Computed values

Within vdW-DF2, SrPbHf2O6 [I-42m] (remark: doubtful) is found to have a conduction-band effective mass of 0.48 m0.
A free-standing 2D crystal of GaS (gallium monosulfide) was studied in hybrid DFT (HSE06), where its theoretical bandgap energy equals 3.3 eV.
Within hybrid DFT (HSE06), CsNiP3O9 [R3] is found to have a theoretical bandgap energy of 6.1 eV.
Ge3Si5 [Cm] (under uniaxial strain of +1.5% in the [100] direction) was studied in DFT (PBEsol) (remark: without LO-TO splitting), where its highest phonon wavenumber at q = 0 (without LO–TO splitting) equals 485 cm-1.
ScAlN2 [P4/mmm] was studied in GW (G0W0 from PBE), where its theoretical direct gap Eg,dir equals 1.808 eV.
Measurements on unstrained Cs2SrV4O12 (P4/mmm) find a volume of 18.40 Å³/atom (diffraction). Within MACE-MPA-0+D3(BJ) (machine-learned potential), Cs2SrV4O12 [P4/mmm] (-1.5% uniaxial strain along [001]) is found to have a volume of 19 Å³ per atom.
CuSnO3 [C2/m] was studied in DFT (PBE), where its mean bond length between the Cu site and its 4 nearest neighbours equals 1.990 Å.
In the lab, Mg (P63/mmc) shows a volume of 23.79 Å³/atom (diffraction). Within DFT (PBEsol), Mg (elemental magnesium) [C2/m] is found to have a volume of 23 Å³ per atom.
Measurements on GeTe (R3m) find a bulk modulus of 38.7 GPa (rhombohedral, ceramic, 300 K, derived from ultrasonic sound velocities). alpha-GeTe [R3m] was studied in DFT (PBE), where its compression modulus equals 33 GPa.
Within DFT (PBEsol), HfMoO5 [Pmn21] (at 2 GPa) is found to have a conduction-band effective mass of 1.00 m0.
YNi2Ge2 [I4/mmm] was studied in vdW-DF-cx, where its volume equals 16 Å³ per atom.
TiSi (titanium monosilicide) [Cmmm] (under uniaxial strain of -2.4% in the [001] direction) was studied in DFT-LDA, where its DOS near EF (about ±0.2 eV) equals 0.569 states/eV per atom and its tension-positive uniaxial stress equals -4.605 GPa.
Within WC, Rb2AuInBr6 [Fm-3m] is found to have a formation energy per atom of -1.1 eV/atom.
Within HSE06@PBE, a free-standing 2D crystal of Mo2SeTe3 is found to have a theoretical direct gap Eg,dir of 1.675 eV.
SnSi7C8 [Pm] (+6.75% shear deformation between [010] and [001]) was studied in DFT (r2SCAN), where its strain energy Es equals 23.14 meV/atom and its tangential stress equals 9.941 GPa.
HfZrTi2O8 [Cmm2] (+0.5% uniaxial strain along [100]) was studied in AM05, where its hole effective mass (harmonic mean over directions) equals 2.294 m0.
Within PET-OMAD-S+D3(BJ) (machine-learned potential), CuInCl4 [P2/m] (at a pressure of 2 GPa) is found to have a volume of 20 Å³ per atom.
K3ZnH5 [I4/mcm] (ε_biax = +0.75% in the (001) plane) was studied in DFT (PBEsol), where its strain energy Es equals -0.155 meV/atom and its average of the two in-plane principal stresses (tension taken as positive) equals 0.240 GPa.
Within DFT (r2SCAN), Na3V6N11 [P4bm] (under uniaxial strain of -3% in the [100] direction) is found to have a theoretical bandgap energy of 1.1 eV.
InAlSb2 [Amm2] was studied in DFT-LDA, where its theoretical bandgap energy equals 0.0 eV.
Within DFT (PBEsol), Li2BiNbO6 [R3] (ε_biax = -1.5% in the (0001) plane) is found to have a volume of 11 Å³ per atom.
Experimentally, unstrained TiO2 (rutile, P42/mnm) has a band gap of 3.0 eV (bulk). rutile TiO2 [P42/mnm] (-1.5% uniaxial strain along [001]) was studied in WC, where its theoretical bandgap energy equals 1.8 eV.
FeNiTe2 [P-3m1] (ε_biax = -1.2% in the (11-20) plane) was studied in DFT (PBEsol), where its volume equals 17 Å³ per atom.
monoclinic disodium carbonate was studied in DFT (PBE), where its theoretical direct gap Eg,dir equals 4.141 eV.